| formula | space group | observed | theory | result |
|---|---|---|---|---|
| orthorhombic zinc silicon nitride | - | - | HSE06 | calculated least direct gap 5.20 eV |
| VBa2Se4 | P2_1/m | - | HSE06 | calculated least direct gap 1.71 eV; calculated band gap with spin-orbit coupling 1.68 eV |
| AlGa2InHg2S8 | C2 | - | HSE06+D3 | calculated least direct gap 2.74 eV; calculated band gap with spin-orbit coupling 2.72 eV; density 4.92 g/cm³; energy above competing phases 32 meV/atom |
| TlAgZn2Se4 | I-42m | - | HSE06 | calculated least direct gap 0.87 eV; calculated band gap with spin-orbit coupling 0.76 eV |
| Mo3HgTe6 | R3m | - | HSE06 | calculated least direct gap 1.35 eV; calculated band gap with spin-orbit coupling 1.08 eV |
| Ti2PtMg2O8 | C2/m | - | HSE06 | calculated least direct gap 3.66 eV; density 5.35 g/cm³; energy above competing phases 42 meV/atom |
| orthorhombic copper germanate | - | CuGeO3 (dehydrated dioptase type, R-3): band gap = 3.47 eV (powder, 300 K, UV-VIS reflectance) | HSE06 | calculated least direct gap 3.87 eV |
| InLaSrSeS3 | Pmc2_1 | - | HSE06 | calculated least direct gap 2.52 eV; calculated band gap with spin-orbit coupling 2.39 eV |
| Al20Ga6NiNa2O41 | Cm | - | HSE06 | calculated least direct gap 4.50 eV |
| sodium tetrathiostannate | P-42_1c | Na4SnS4 (tetragonal, second modification): band gap = 3.25 eV | HSE06 | calculated least direct gap 3.21 eV; calculated band gap with spin-orbit coupling 3.21 eV |
| ZnThAsN | P6_3mc | - | HSE06 | calculated least direct gap 1.07 eV; calculated band gap with spin-orbit coupling 0.95 eV |
| NiGe2O6 | P4_2/mnm | - | HSE06 | calculated least direct gap 1.68 eV; calculated band gap with spin-orbit coupling 1.66 eV |
| Ac2GdKO4I2 | P4/mmm | - | HSE06 | calculated least direct gap 3.67 eV; calculated band gap with spin-orbit coupling 3.54 eV |
| Hf2Ag5F13 | C2/m | - | HSE06 | calculated least direct gap 3.80 eV; calculated band gap with spin-orbit coupling 3.73 eV |
| LuSc2SbO7 | Cmcm | - | HSE06 | calculated least direct gap 5.51 eV; calculated band gap with spin-orbit coupling 5.27 eV |
| Sr7W5O22 | P-1 | - | HSE06 | calculated least direct gap 4.17 eV; calculated band gap with spin-orbit coupling 4.14 eV; density 5.83 g/cm³; energy above competing phases 41 meV/atom |